Simulation summary

## FeB-type titanium monosilicide (001) in Pnma, orthorhombic, 9.9 Å film
LDA results
work function: 4.30 eV

## TaSe2 in P63/mmc, sheet, 4 layers
r2SCAN results
work function: 5.54 eV
expt.: TaSe2 (P63/mmc): work function 5.5 eV (film, 4 layers, in-situ ultraviolet photoemission)

## InSbSeTe₂ in R3m, rhombohedral, ultrathin sheet, 2 layers
r2SCAN+rVV10 results
remark: doubtful
work function: 4.33 eV

## TiCuAl4 in Amm2, (010) surface, 3.9 Å film
PBE results
work function: 4.15 eV

## β-SrSi2 in I41/amd, (110) surface, 10.9 Å film
PBEsol+D3(BJ) results
work function: 3.37 eV

## SnCuO₂ in P4mm, tetragonal, ultrathin sheet, 1 layer
PBE+D3 results
remark: doubtful
work function: 5.00 eV

## WC-type niobium nitride (112̄0) in P6̄m2, hexagonal, 5.9 Å film
optB88-vdW results
work function: 4.36 eV
expt.: NbN (phase not stated): work function 3.92 eV

## L11 NiCu in R-3m, (11-20) surface, 7.5 Å film
PBE results
work function: 4.41 eV

## CdAl₅ (001) in P2/m, monoclinic, 14.4 Å film
LDA results
work function: 4.21 eV

## nickel trialuminide (112̄0) in R3̄m, rhombohedral, 8.6 Å film
PBE results
work function: 4.17 eV

## MoRu (112̄0) in P6̄m2, hexagonal, 9.6 Å film
PW91 results
work function: 4.29 eV

## dihafnium silicide, thin film exposing the (101) face, about 10 Å thick
PBE results
work function: 3.10 eV

## CoCuAl3 in P3m1, (11-20) surface, 4.0 Å film
LDA results
work function: 4.69 eV

## CoFe, thin film exposing the (010) face, about 10 Å thick ({110} on the underlying cubic axes), with Ru for the outermost Fe
PBEsol results
work function: 5.15 eV

## SrPd₂As₂ (100) in P4/nmm, tetragonal, 8.8 Å film
PBEsol results
work function: 3.98 eV

## TaNbC₂ (112̄0) in P6̄m2, hexagonal, 7.6 Å film
PBE results
work function: 3.91 eV

## LaAu (010) in Cmcm, orthorhombic, 17.0 Å film
r2SCAN results
work function: 2.71 eV

## TiNiGe₂ (010) in Pmn2₁, orthorhombic, 11.5 Å film
PBE results
work function: 3.75 eV

## WMoC (100) in I4̄m2, tetragonal, 6.5 Å film
PBE results
work function: 4.36 eV

## CSi₇ (112̄0) in P3m1, trigonal, 5.4 Å film
WC results
remark: doubtful
work function: 4.82 eV

## Pt₂GeSi (010) in Pmc2₁, orthorhombic, 12.0 Å film
PBEsol results
work function: 4.71 eV

## hcp Cd in P63/mmc, (0001) surface, 13.2 Å film
RPBE results
work function: 3.53 eV
expt.: Cd (hcp, P63/mmc): work function 4.08 eV

## LaIrSi₃ (100) in I4mm, tetragonal, 8.6 Å film
PBEsol+SOC results
work function: 4.05 eV

## ZrPtGe2 in Pmn21, (100) surface, 4.1 Å film
PW91 results
work function: 4.35 eV

## TiVTe₄, bismuth substitutional on tellurium (Bi_Te) (next to 1 Ti and 2 V) in a sheet, 1 in 24
r2SCAN results
work function: 4.86 eV

## Bi₂Sb₂SeTe₅, iodine substitutional on tellurium (I_Te) (next to 1 Bi and 2 Sb) in a sheet, 10% I
PBE results
remark: doubtful
work function: 4.25 eV

## Fe₃Co (010) in Cmmm, orthorhombic, 7.9 Å film
PBEsol results
work function: 5.02 eV

## Hf2CN in P-3m1, (10-10) surface, 8.2 Å film
LDA results
work function: 3.64 eV

## ZrNbZn2 in Amm2, (010) surface, 7.9 Å film
optB88-vdW results
work function: 3.18 eV

## IrNiSi₂, thin film exposing the (010) face, about 12 Å thick (on the ordered crystal's own axes), with Pt for the outermost Ir
PBE results
work function: 4.63 eV

## Ti₂S₂TeSe, ultrathin sheet
LDA results
remark: doubtful
work function: 5.33 eV

## WC-type tantalum nitride (112̄0), 10.2 Å film
PBEsol results
work function: 4.49 eV
expt.: TaN (phase not stated): work function 4.3 eV (film, approximate, gate metal)